Calculated properties

WC-type chromium monocarbide, (0001)-plane biaxial strain: -1% | GGA-PBEsol (remark: without LO-TO splitting) | top zone-centre optical mode 639 cm^-1
WZ indium monoarsenide, (11-20)-plane biaxial strain: +1% | GGA-PBEsol (remark: without LO-TO splitting) | top zone-centre optical mode 208 cm^-1 [observed: InAs (P63mc): highest zone-centre phonon 217.2 cm⁻¹ (nanostructure, 78 K, Raman scattering)]
scrutinyite (plumbic oxide), (100)-plane biaxial strain: +2%, cell clamped out of plane | GGA-PBEsol (remark: without LO-TO splitting) | top zone-centre optical mode 564 cm^-1 [observed: unstrained PbO2 (P42/mnm): highest zone-centre phonon 653 cm⁻¹ (Raman)]
AlIn<sub>2</sub>SbAs<sub>2</sub> in Imm2 | WC (remark: without LO-TO splitting) | top zone-centre optical mode 337 cm^-1
4H-SiC in P63mc, -4.5% biaxial strain in the (0001) plane | GGA-PBEsol (remark: without LO-TO splitting) | top zone-centre optical mode 960 cm^-1 [observed: unstrained SiC (3C (zinc blende), F-43m): highest zone-centre phonon 797.5 cm⁻¹ (292 K, FTIR reflectance)]
HfTaGe2 in P4/mmm | rev-vdW-DF2 (remark: without LO-TO splitting) | top zone-centre optical mode 249 cm^-1
calcium indium antimonide Ca<sub>2</sub>InSb in Amm2 | LDA (remark: without LO-TO splitting) | top zone-centre optical mode 181 cm^-1
Al<sub>3</sub>Ga<sub>3</sub>NSb<sub>5</sub> in P3m1 | PET-OMAD-S (machine-learned potential) (remark: without LO-TO splitting) | top zone-centre optical mode 703 cm^-1